First-principles data

| Crystal | Functional | Volume [Å^3/atom] | experimental value |
|---|---|---|---|
| bcc Na | PBEsol | 36 | volume 37.71 Å³/atom (5 K, diffraction) |